Simulation summary

rhombohedral LiLa2FeO6 (space group R-3, #148), Y(La), sublattice concentration 1/8
functional: HSE06
remark: not the ground state
lattice constant a: 5.445 Å
lattice constant c: 13.00 Å
mean distance from the doped site to its 9 nearest neighbours: 2.560 Å
change in volume per atom: -0.493 %

orthorhombic BaV2O6 (space group C222, #21)
functional: HSE06
lattice constant a: 8.469 Å
lattice constant b: 12.75 Å
lattice constant c: 7.955 Å
lab value: a = 8.48, b = 12.61, c = 7.92 Å (synchrotron powder X-ray diffraction, on the paper's own axes)

Mg4Ir2GeSi (space group P-6m2), Al substituting for Ge, 1 in 4
functional: r2SCAN
lattice constant a: 4.220 Å
lattice constant c: 8.804 Å
mean distance from the doped site to its 3 nearest neighbours: 2.461 Å
change in volume per atom: 0.148 %

YPtNi (space group P31m), Co substituting for Ni (next to 6 Pt and 3 Y), 1 in 9
functional: PBEsol
lattice constant a: 6.764 Å
lattice constant c: 3.867 Å
mean distance from the doped site to its 9 nearest neighbours: 2.590 Å
change in volume per atom: -0.032 %

BaHf2O5 (space group C2/m), P substituting for O (site 5 of 8), 1 in 30
functional: r2SCAN
lattice constant a: 18.34 Å
lattice constant b: 4.099 Å
lattice constant c: 9.927 Å
mean distance from the doped site to its nearest neighbour: 2.468 Å
change in volume per atom: 1.812 %

ZrCuSi (space group Pnma), Li substituting for Cu, 1 in 8
functional: r2SCAN
lattice constant a: 6.508 Å
lattice constant b: 3.931 Å
lattice constant c: 7.275 Å
mean distance from the doped site to its 4 nearest neighbours: 2.461 Å
change in volume per atom: 0.513 %

orthorhombic MoSSe (space group Pnnm, #58), As(Se), sublattice concentration 1/8
functional: r²SCAN+D3(BJ)
lattice constant a: 5.610 Å
lattice constant b: 12.52 Å
lattice constant c: 3.244 Å
mean distance from the doped site to its 3 nearest neighbours: 2.523 Å
change in volume per atom: -1.093 %

trigonal TiPt4Se10 (space group P-3m1, #164), Ga(Pt) (site 1 of 2), sublattice concentration 1/12
functional: r²SCAN+D3(BJ)
lattice constant a: 3.697 Å
lattice constant c: 26.90 Å
mean distance from the doped site to its 6 nearest neighbours: 2.564 Å
change in volume per atom: -0.944 %